Simulation summary

YbScSi2 [Amm2], +1.5% biaxial strain in the (100) plane by GGA-PBE -> average in-plane stress (tensile positive) 2.237 GPa
indium monosulfide (InS) [C2/m], -1% biaxial strain in the (001) plane by revPBE+D3(BJ) -> softest optical mode frequency at q = 0 (negative if unstable) 47.84 cm⁻¹
CaCdNi4O8 [F-43m] by GGA-PBE -> net magnetic moment μ 0.29 μ_B/atom
B2 TiZn [Pm-3m] by GGA-PBE -> cell volume per atom 15.5 Å³/atom
Ca3PI3 [Pm-3m] by PBEsol+D3(BJ) (remark: doubtful) -> relative permittivity ε_r (electronic contribution, averaged over directions) 5.936, n_avg (long-wavelength limit, mean over directions) 2.437
Li2NiZrO4 [C2/m], -2.4% uniaxial strain along [010] by rigid-ion Morse (force field) -> cell volume per atom 10.0 Å³/atom
aluminum tantalate (AlTaO4) [P-4m2] by SCAN -> theoretical electronic band gap 3.47 eV
B1 indium nitride by LDA -> cell volume per atom 12.5 Å³/atom; vs experiment: InN (P63mc): volume = 15.39 Å³/atom (diffraction)
Ga4TeSeS2 [P3m1], -3% biaxial strain in the (0001) plane by GW (G0W0 from PBEsol) (remark: doubtful: the step to a band edge, which was taken from another method's bands, may not hold here) -> theoretical electronic band gap 0.67 eV
Ca2BiTaO6 [P2_1/c], at 8 GPa by GGA-PBEsol -> largest Bi–ligand distance in the first coordination shell 2.218 Å, ΔV/V_0 -6.070 %
Ta4WC5 [R-3m] by GGA-PBEsol -> cell volume per atom 10.8 Å³/atom
TaSnS3Se [P3m1] by LDA (remark: doubtful: it includes the strain energy of another functional's geometry) -> heat of formation -0.72 eV per atom
NaBiSSe [I4_1md] by PET-OMAD-S+D3(BJ) (machine-learned potential) -> cell volume per atom 23.2 Å³/atom
TiSnSSe3, atomically thin sheet, +2% uniaxial strain along a shortest lattice vector by r²SCAN -> workfunction 6.13 eV
α-MnTe [P63/mmc], -1% uniaxial strain along [1-100] by GGA-PBEsol -> theoretical electronic band gap 0.00 eV; vs experiment: unstrained MnTe (NiAs type, P63/mmc): band gap = 1.3 eV (bulk crystal)
ordered Mo0.5W0.5Se3 [P4mm] by GGA-PBE (remark: without LO-TO splitting) -> highest optical phonon frequency at Γ 354 cm⁻¹